Calculations on Ba2LaRuO6 in R-3 (+1.5% biaxial strain in the (0001) plane) with r²SCAN (remark: not the ground state) yield a volume of 15.9 Å³ per atom. Measurements on unstrained Ba2LaRuO6 (P-1) find a volume of 15.59 Å³/atom (diffraction).
With HSE, we obtain for ZrAuAl in P6_3mc a volume of 18.6 Å³ per atom.
With GGA-PBEsol, we obtain for Ti2SeO in P-62m a volume of 13.4 Å³ per atom.
With r²SCAN, we obtain for In2Al5As4P3 in R3m (-1% biaxial strain in the (0001) plane) a volume of 23.0 Å³ per atom.